Calculated properties

PbZrO3 in Cmcm (+1.6% uniaxial strain along [100]) was studied in PET-OMat-S (machine-learned potential), where its mean atomic volume equals 14.6 Å³ per atom. Measurements on unstrained PbZrO3 (Pbam) find a volume of 14.27 Å³/atom (100 K, diffraction).

Within LDA, In3Sc2AlN6 in P31m (on the lattice of In3AlGa2N6) is found to have a mean nearest-neighbour (NN) spacing of 1.965 Å and a mean Sc-site bond distance (CN = 4) of 2.047 Å.